DFT results

Task: estimate the PBE+U result for Na2Mn3SbO8 (space group P31c).
Answer: unit cell dimension a 6.247 angstrom and c-axis length 10.08 angstrom

Q: What does GFN1-xTB (tight binding) give for WSSe (space group Cm) (-0.8% biaxial strain parallel to (100))?
A: The calculated minimum direct band gap is 1.712 eV.
In experiments on WSSe (alloy, P63/mmc), the optical gap is 1.77 eV (1 layer, micro-photoluminescence peak).

Task: estimate the GFN1-xTB (tight binding) result for luzonite-type In$_{0.25}$Ga$_{0.75}$As.
Answer: volume 24.3 A^3/atom

Q: What does PET-OMat-S (machine-learned potential) give for YScAlN3 (space group Imm2)?
A: The volume is 11.7 A^3/atom.

Q: What does SevenNet-0 (machine-learned potential) give for LiGaSe2 (space group R3m)?
A: The volume is 24.2 A^3/atom.
Experiment gives LiGaSe2 (Pna21) a volume of 22.98 Å³/atom (diffraction).

Task: estimate the GGA-PBEsol result for LuScSi$_{2}$O$_{7}$ (space group C2) (+3.6% biaxial (100) strain at constant perpendicular cell length).
Answer: m$_{e}$* 2.40 m0

Task: estimate the r²SCAN result for Zr$_{3}$Ge$_{3}$N$_{8}$ (space group R3) (remark: doubtful).
Answer: m$_{e}$* 2.04 m0

Task: estimate the GGA-PBE result for SrCaMoWO8 (space group I-4) (+2% biaxial strain in the (001) plane).
Answer: volume 14.7 A^3/atom

Task: estimate the WC result for C15b MgGdNi$_{4}$ (remark: doubtful: the average over energy may be far from the value at the Fermi level itself, and can even change the other way).
Answer: density of states within about 0.2 eV of the Fermi energy 0.895 states/eV per atom

Q: What does GW (G0W0@PBE) give for hexagonal lanthanum oxide (+1% biaxial strain parallel to (0001))?
A: The calculated minimum direct band gap is 5.296 eV.
Measurements on La2O3 (C-form, Ia-3) find an optical gap of 5.6 eV (film, onset of strong absorption, UV absorption edge).

Q: What does GW (G0W0@LDA) give for B2 cesium iodide (3 GPa)?
A: The calculated minimum direct band gap is 5.816 eV.
As measured, CsI (Pm-3m) at ambient pressure has a band gap of 6.4 eV (host lattice of activated phosphor).

Task: estimate the GGA-PBEsol result for InGa$_{2}$P$_{3}$ (space group Imm2) (+1% biaxial strain parallel to (001)).
Answer: unit cell dimension a 3.976 angstrom, unit-cell parameter b 11.95 angstrom, c-axis length 5.541 angstrom, theoretical density 4.380 g cm⁻³, mean NN distance 2.389 angstrom and shortest Ga–X distance (X in the first shell) 2.362 angstrom